Simulation summary

sphalerite-type cadmium selenide; PET-OMat-S (machine-learned potential); longitudinal speed of sound in a polycrystal 3.506 km/s; transverse speed of sound in a polycrystal 1.712 km/s; elastic Debye temperature 184.5 K [measured: CdSe (P63mc): longitudinal speed of sound = 3.63 km/s, Debye temperature = 181 K; CdSe (hexagonal, class 6mm, P63mc): transverse speed of sound = 1540 m/s (piezoelectrically stiffened shear mode v4D)]
Al5InSb6 (space group C222), +3.6% [100] uniaxial strain, lateral dimensions fixed; HSE06@PBE; calculated smallest direct gap 1.477 eV
pyrochlore lanthanum dititanate, +0.5% uniaxial strain parallel to [110]; HSE; calculated band gap 4.3 eV [measured: unstrained La2Ti2O7 (monoclinic perovskite, P21): band gap = 3.8 eV]
LaScHf2O7 (space group C2/c), C2 order with 33% unlike pairs; revPBE; electron effective mass 0.69 m_e
GeSi2O6 (space group C222), at p = 3 GPa; r²SCAN (remark: doubtful); hole mass (harmonic mean over directions) 2.843 m_e
ordered RuGe0.25Si0.75 (space group R3); PET-OMat-S (machine-learned potential); volume 14 Å³/atom
ordered WSe1.25Te0.75 (space group P3m1); r²SCAN (remark: doubtful: it includes the strain energy of another functional's geometry); formation energy -0.4 eV/atom
cubic elpasolite FeNaCs2F6; HSE; largest spin moment on one atom 4.345 μB
CoFeB (space group Ima2), (001) plane strained biaxially by +1.5%; LDA; volume 8 Å³/atom
PdWS3Se (space group P3m1), at 3 GPa; rev-vdW-DF2; density of states within about 0.2 eV of the Fermi level 0.314 states/eV per atom
rock-salt titanium monocarbide; GFN1-xTB (tight binding); volume 10 Å³/atom [measured: volume = 10.13 Å³/atom (diffraction)]
Ga2AlSbAs2 (space group P3m1), -1% uniaxial strain along [11-20]; GGA-PBE; energy relative to the unstrained cell 0.560 meV/atom; uniaxial stress, positive in tension -0.793 GPa